First-principles data

A 2D sheet of 3R-WS2 (2-layer-thick film) was studied in rev-vdW-DF2 (remark: doubtful), where its electron affinity equals 4.09 eV.
orthorhombic Ti5CN4 (space group Immm) was studied in PBE, where its formation energy equals -1.59 eV/atom.
a (110)-oriented tetragonal Ta2V surface (space group I4/mmm) (11.2 Å thick layer) was studied in PET-MAD-S 1.6 (machine-learned potential), where its surface energy equals 2.64 J/m2.
Within PET-OMat-S+D3(BJ) (machine-learned potential), a 2D sheet of trigonal ZrPI (space group P3m1) (2-layer-thick film) is found to have a cleavage energy of 0.50 J/m2.
Within r2SCAN, the (100) surface of MgTaNbO6 (space group P-421m) (4.7 Å film) is found to have a surface energy of 1.12 J/m2.
The (010) surface of NiSi (space group Pmmn) (8.1 Å film) was studied in LDA, where its density of states within about 0.2 eV of the Fermi level equals 0.312 states/eV per atom.
orthorhombic CaZrGa2Pb2 (space group Amm2) was studied in LDA (remark: doubtful: it includes the strain energy of another functional's geometry), where its formation energy equals -0.28 eV/atom.
Within PW91, a (001)-oriented NaCl-type MgSe surface (8.2 Å thick layer) (remark: doubtful: it includes the strain energy of another functional's geometry) is found to have a surface energy of 0.38 J/m2.
MgSnSe2 (space group P4/mmm) was studied in MACE-MPA-0 (machine-learned potential) (remark: doubtful: the cell and its end members may not have kept one structure), where its energy of mixing from SnSe and MgSe in the Fm-3m structure equals 83.43 meV/atom.
monoclinic YLuTaNbO8 (space group P2) was studied in r2SCAN, where its formation energy equals -3.54 eV/atom.
Within PBE, a (11-20) slab of LaGa2 (~8 Å thick, outermost Ga replaced by Ge) (remark: doubtful) is found to have a density of states within about 0.2 eV of the Fermi level of 0.504 states/eV per atom.
Within r2SCAN+D3(BJ), a 2D sheet of monoclinic InSe (2-layer-thick film) is found to have a calculated band gap of 1.85 eV. As measured, InSe (R3m) has a band gap of 1.55 eV (nanostructure, 4 layers, 300 K, Photoluminescence).